Calculated properties

| Compound | Symmetry | Case | Functional | Remark | Bulk modulus [GPa] | measured |
|---|---|---|---|---|---|---|
| Al1 Li2 Lu1 O4 | I4̄2m, no. 121 | - | PET-OMAD-S (machine-learned potential) | doubtful: it relaxed to a cell whose proportions differ from the given one's by over 8% | 86 | - |
| pyrite-type RuS₂ | - | at 6 GPa | PET-OMAD-S (machine-learned potential) | - | 210 | - |
| Ni3 P4 Pd1 Ru4 | P4̄3m, no. 215 | - | hybrid DFT (HSE06) | - | 248 | - |
| LiCd2InSe4 | I-42m | - | PET-MAD-S 1.6+D3(BJ) (machine-learned potential) | - | 42 | - |
| KRbNaInF6 | F-43m | - | PET-MAD-S 1.6 (machine-learned potential) | - | 45 | - |
| B2 RuGa | Pm-3m | - | DFT (PBEsol) | - | 227 | - |
| Hf2 Sb3 Sn1 | P4̄m2, no. 115 | - | hybrid DFT (HSE06) | - | 96 | - |
| Cs1 In2 Rb1 Se4 | P6̄m2, no. 187 | - | PET-OMAD-S (machine-learned potential) | - | 38 | - |
| As1 Na1 S2 | R3̄m, no. 166 | - | DFT (PBEsol) | - | 54 | - |
| C4 V3 Zr1 | Pmmm, no. 47 | - | PET-OMat-S (machine-learned potential) | - | 258 | - |
| WTaRh6 | P-6m2 | - | DFT (PBEsol) | - | 308 | - |
| Au1 Cu1 Ga2 O4 | P6̄m2, no. 187 | - | MACE-MPA-0 (machine-learned potential) | - | 127 | - |
| Hg3 Se7 Zn4 | R3, no. 146 | - | PET-OMat-S (machine-learned potential) | - | 49 | - |
| Nb2 Pd1 S4 Se1 Te1 | Cm, no. 8 | - | rVV10 | - | 40 | - |
| Ba3 Mg1 Se4 | Pm3̄m, no. 221 | - | DFT (PBEsol) | - | 43 | - |
| Al3 Nb2 Pt1 | P6₃/mmc, no. 194 | - | PET-OMat-S (machine-learned potential) | - | 158 | - |
| KAlS2 | C2 | - | PET-MAD-S 1.6 (machine-learned potential) | - | 18 | - |
| Be1 S3 Se1 Zn3 | R3m, no. 160 | - | PET-OMat-S+D3(BJ) (machine-learned potential) | - | 77 | - |
| Cu2 Hf1 Rh4 Zr5 | I4mm, no. 107 | - | PET-MAD-S 1.6 (machine-learned potential) | - | 130 | - |
| Mo2 Nb2 Rh1 Ta1 | I4mm, no. 107 | - | PET-MAD-S 1.6 (machine-learned potential) | - | 185 | - |
| Fe2 Pb1 Ti1 | Fm3̄m, no. 225 | - | BEEF-vdW | - | 164 | - |
| Cu1 Hg2 In1 S3 Te1 | P1, no. 1 | - | MACE-MPA-0 (machine-learned potential) | - | 46 | - |
| SrAgI3Br3 | P1 | - | DFT (PBEsol) | - | 10 | - |
| scheelite ScVO₄ | - | - | DFT (PBEsol) | - | 172 | ScVO4 (zircon, I41/amd): bulk modulus = 178 GPa (300 K, high-pressure powder XRD) |